DFT results

PET-OMAD-S (machine-learned potential) predicts that Cd5 S5 Se1 Zn1 (P3m1) (under 0.5 GPa) has an atomic volume of 24.2 A^3/atom.
PBEsol predicts that Ag6 Au5 In3 (P3m1) (-2.25% (0001) biaxial strain) has an atomic volume of 17.6 A^3/atom.
r2SCAN predicts that La1 Lu1 O3 (P3m1) has an atomic volume of 14.6 A^3/atom.
PBE gives Au1 In1 Se1 Te1 (P3m1) (under 8 GPa) an atomic volume of 27.5 A^3/atom.
rigid-ion Morse (force field) predicts that Al2 Ba1 O6 Zr1 (R32) (under 6 GPa) has an atomic volume of 10.6 A^3/atom.
PBEsol predicts that CuAu-ordered GaAs$_{0.5}$Sb$_{0.5}$ (+2.4% (001) biaxial strain) has an atomic volume of 26.4 A^3/atom.
PBE predicts that AlB2-type HfB$_{2}$ has an atomic volume of 10.0 A^3/atom. In the lab, HfB2 (P6/mmm) shows a volume of 9.90 Å³/atom (diffraction).
revPBE predicts that ordered Ta$_{0.5}$Nb$_{0.5}$P (P3m1) has an atomic volume of 19.9 A^3/atom.
rigid-ion Morse (force field) gives Ba2 O6 Ti1 Zr1 (Pmm2) (under 4 GPa) (remark: doubtful) an atomic volume of 13.5 A^3/atom.
PBE predicts that ordered Fe$_{2}$As$_{0.5}$P$_{0.5}$ (P2$_{1}$/m) (spin-polarized, FM) has an atomic volume of 12.1 A^3/atom.
LDA predicts that Ti2Si3C5 (P3m1) (-1% uniaxial strain along [0001]) has an atomic volume of 11.0 A^3/atom.
PBEsol gives GeZr2O6 (I4/mmm) an atomic volume of 10.4 A^3/atom.